As measured, Rh (Fm-3m) has a longitudinal speed of sound of 6194 m/s (fcc), a transverse speed of sound of 3470 m/s and a Debye temperature of 480 K (low-temperature value). We ran revPBE+D3 on cubic rhodium (space group Fm-3m, #225) and found that its longitudinal elastic wave velocity is 6.45 km/s, its shear-wave speed is 3.74 km/s and its T_D is 517 K.
When BiPbO2Cl (Cmcm) is measured, the volume is 19.49 Å³/atom (diffraction). We ran hybrid DFT (HSE06) on perite BiPbO2Cl and found that its average volume per atom is 20 Å³/atom.
When chalcopyrite copper iron sulfide is calculated with HSE06+D3 (remark: D3 may have made this false; the highest polar mode's), the TO phonon frequency at Γ is 380 1/cm.
We ran LAK on monoclinic FePb4Sb6S14 (space group P2_1/c, #14) (remark: it relaxed far from the starting structure; in its own antiferromagnetic order) and found that its net magnetization is 0.0 Bohr magnetons per atom.
In the lab, CsH2PO4 (P21/m) shows a formation enthalpy of -374 kcal/mol, or -2.027 eV/atom (298 K). We ran r2SCANh on paraelectric cesium dihydrogen phosphate and found that its enthalpy of formation is -2.0 eV atom⁻¹.
When Heusler Ni2VSn (space group Fm-3m) is calculated with r2SCAN+D3, the enthalpy of formation is -0.2 eV atom⁻¹.
We ran optB88-vdW on monoclinic aluminum bromide (space group P2_1/c, #14) and found that its calculated energy band gap is 3.7 eV.
We ran DFT (r2SCAN) on sulvanite-type copper niobium sulfide and found that its cohesive energy E_coh is 4.46 eV atom⁻¹.
When tetragonal Zn3P2S8 (space group P-4n2, #118) is calculated with B3LYP, the enthalpy of formation is -0.6 eV atom⁻¹.
We ran AM05 on Co3O4 (space group Fd-3m) and found that its c33 is 328 GPa, its c44 is 84.9 GPa and its c66 is 84.9 GPa.
As measured, Ni2Si (Pnma) has a formation enthalpy of -132 kJ/mol (anti-PbCl2 type, low-temperature form, 298 K). We ran DFT (r2SCAN) on delta-dinickel silicide and found that its enthalpy of formation is -0.5 eV atom⁻¹.
In the lab, Pb3O4 (P42/mbc) shows a formation enthalpy of -176 kcal/mol (298 K). When Pb3O4 (space group P42/mbc) is calculated with vdW-DF3-opt2, the enthalpy of formation is -1.1 eV atom⁻¹.
When hexagonal barium manganite (space group P6_3mc, #186) (based on the r²SCAN + U crystal structure) is calculated with HLE17, the calculated min. direct gap is 2.44 eV.
When MnGeP2 (space group I-42d) is calculated with HSEsol, the calculated energy band gap is 1.9 eV.
When magnetoplumbite (lead hexaferrite) is calculated with HSEsol, the enthalpy of formation is -1.7 eV atom⁻¹.
Experimentally, LiYF4 (I41/a) has an optical gap of 10.5 eV (host band transition energy). When scheelite YLF (geometry: r2SCAN) is calculated with r2SCAN with independent particles and HSE06's gap, where absorption reaches 1 per μm, the calculated optical band gap is 10.36 eV.
In experiments on SrZrO3 (Pnma), a = 4.101 Å (perovskite, on the paper's own axes). We ran r2SCAN+rVV10 on SrZrO3 (space group Pnma) and found that its lattice parameter along the a axis is 5.823 Å, its b is 8.187 Å and its lattice parameter c is 5.779 Å.
When trigonal europium zinc phosphide (EuZn2P2) (space group P-3m1, #164) is calculated with DFT (r2SCAN), the average volume per atom is 20 Å³/atom.
In the lab, K4Nb2S11 (Pca21) shows a = 13.107, b = 7.471, c = 17.966 Å (293 K, diffraction, on the paper's own axes). When orthorhombic potassium niobium sulfide (K4Nb2S11) (space group Pca2_1, #29) is calculated with rev-vdW-DF2, the lattice parameter along the a axis is 13.134 Å, the b is 7.413 Å and the lattice parameter c is 17.849 Å.
Experiment gives Ag5IO6 (R-3c) a band gap of 1.4 eV (optical). We ran evGW0 on Ag5IO6 (space group R-3c) (on the r2SCAN structure) and found that its calculated min. direct gap is 1.31 eV.
Measurements on Tb3Fe5O12 (Ia-3d) find a volume of 12.02 Å³/atom (diffraction). We ran PBEsol, at 300 K with vibrations, on the crystal relaxed again in that on cubic terbium iron garnet (space group Ia-3d, #230) and found that its average volume per atom is 12 Å³/atom.
Experiment gives GeSe (Pnma) a smallest direct gap of 1.21 eV (orthorhombic layered, 300 K, photoreflectance). We ran DFT-PBE on orthorhombic germanium selenide and found that its calculated min. direct gap is 0.98 eV.
Experiment gives Mn2P2O7 (C2/m) a volume of 11.45 Å³/atom (diffraction). We ran r2SCANh on thortveitite-type Mn2P2O7 (space group C2/m) and found that its average volume per atom is 11 Å³/atom.
We ran DFT (LDA) on monoclinic Ni3Sn4 intermetallic (space group C2/m, #12) and found that its bulk modulus B is 125 GPa.